{"formula": "BaPbSn2O6", "sg": "Pmm2", "case": "-1% biaxial strain in the (100) plane", "xc": "DFT-PBE", "theoretical bandgap energy [eV]": 0.75}
{"formula": "W2CrN3", "sg": "P-6m2", "xc": "DFT-r2SCAN", "remark": "not the ground state", "magnetic moment [μB/atom]": 0.43}
{"formula": "BaPd2P2", "sg": "P4/mmm", "xc": "DFT-PBEsol", "average DOS within approximately ±0.2 eV of the Fermi level [states/eV per atom]": 0.381}
{"formula": "CoNiIn2", "sg": "P4/mmm", "case": "-2.4% biaxial strain in the (001) plane, other dimensions held", "xc": "MACE-MPA-0 (machine-learned potential)", "softest optical mode frequency at q = 0 (negative if unstable) [cm⁻¹]": 115.1}
{"formula": "Sn2Ge2Se3Te", "sg": "P4/mmm", "case": "at 2 GPa", "xc": "DFT (LDA)", "volume [Å³ per atom]": 23.9}
{"formula": "Fe5Co2", "sg": "C2/m", "xc": "DFT-PBE", "average DOS within approximately ±0.2 eV of the Fermi level [states/eV per atom]": 0.673, "DOS spin polarization near EF [%]": -9.86, "maximum local spin moment [μB]": 2.571}
{"formula": "CrPdOSe", "sg": "Pm", "xc": "DFT-PBEsol", "remark": "doubtful: it includes the strain energy of another functional's geometry", "heat of formation [eV atom⁻¹]": -0.65}
{"formula": "Te-I", "case": "+1.5% biaxial strain in the (11-20) plane", "xc": "r2SCAN+D3(BJ)", "remark": "without LO-TO splitting", "top zone-centre optical mode [cm⁻¹]": 139, "expt.": "unstrained Te (crystalline tellurium (helical chains), P3121): highest zone-centre phonon 144 cm⁻¹ (Raman spectroscopy)"}